{"compound": "ordered MgS0.2Te0.8", "space_group": "I-4m2, tetragonal", "method": "PET-OMAD-S (machine-learned potential)", "elastic constant C44 [GPa]": 16.74, "polycrystalline Poisson's ratio ν (Hill average)": 0.354, "longitudinal acoustic velocity (polycrystalline average) [km/s]": 3.892, "shear sound speed (polycrystalline) [km/s]": 1.850, "Debye temperature derived from elastic moduli [K]": 197.7}
{"compound": "ordered Hf1.5Ti0.5CGe", "space_group": "P3m1, trigonal", "method": "DFT-HSE06", "remark": "doubtful", "D(E) averaged from about 0.2 eV below to about 0.2 eV above E_F [states/eV per atom]": 0.271}
{"compound": "RuLaBa2O6", "space_group": "P-1, triclinic", "method": "DFT-PBEsol", "remark": "not the ground state", "lowest q = 0 optical phonon frequency ν_opt (minus sign if imaginary) [cm^-1]": 52.93}
{"compound": "Ti4As5", "space_group": "I4/m", "method": "AM05", "D(E) averaged from about 0.2 eV below to about 0.2 eV above E_F [states/eV per atom]": 0.450}
{"compound": "NbK3Se4", "space_group": "I-43m, cubic", "method": "DFT (LDA)", "m_e* [m_0]": 0.85}
{"compound": "IrRu3Sc4", "space_group": "Im-3m, cubic", "method": "DFT-r2SCAN", "volume per atom [Å³ per atom]": 16}
{"compound": "W3Mn", "space_group": "Cmmm", "method": "DFT-HSE06", "remark": "doubtful; without LO-TO splitting", "highest phonon wavenumber at q = 0 (without LO–TO splitting) [cm^-1]": 247}
{"compound": "GaAlIn2As2PSb", "space_group": "Pm", "method": "DFT-PBEsol", "formation energy from the elements [eV atom⁻¹]": -0.2}
{"compound": "W3N", "space_group": "P6_322, hexagonal", "system": "in the unit cell of Ti3N", "method": "DFT-r2SCAN", "resistivity ρ at 300 K [uOhm cm]": 65}
{"compound": "InZnFe4Ti6", "space_group": "I4/mmm, tetragonal", "method": "AM05", "D(E) averaged from about 0.4 eV below to about 0.4 eV above E_F [states/eV per atom]": 0.740}
{"compound": "Na2Ga2O2SSe", "space_group": "Pm", "method": "evGW0@r²SCAN", "theoretical E_gap [eV]": 4.5}
{"compound": "barium pyrovanadate", "space_group": "C2/m, monoclinic", "method": "DFT-PBEsol", "remark": "doubtful", "m_e* [m_0]": 2.29}
{"compound": "InZnLa2", "space_group": "Pmm2, orthorhombic", "method": "PET-MAD-S 1.6 (machine-learned potential)", "remark": "without LO-TO splitting", "highest phonon wavenumber at q = 0 (without LO–TO splitting) [cm^-1]": 144}
{"compound": "rhombohedral boron nitride", "system": "(0001) in-plane biaxial strain of +1.5%, no out-of-plane cell relaxation", "method": "GFN1-xTB (tight binding)", "theoretical E_gap [eV]": 3.9, "experimental value": "unstrained BN (3-layer polytype, R3m): optical gap = 5.95 eV (8 K, micro-photoluminescence)"}
{"compound": "Si2CSn", "space_group": "Fmm2, orthorhombic", "method": "PET-OMAD-S (machine-learned potential)", "formation energy from the elements [eV atom⁻¹]": 0.4}
{"compound": "Tl2CaTe4", "space_group": "Cccm, orthorhombic", "method": "PET-OMAD-S (machine-learned potential)", "lowest q = 0 optical phonon frequency ν_opt (minus sign if imaginary) [cm^-1]": 10.19}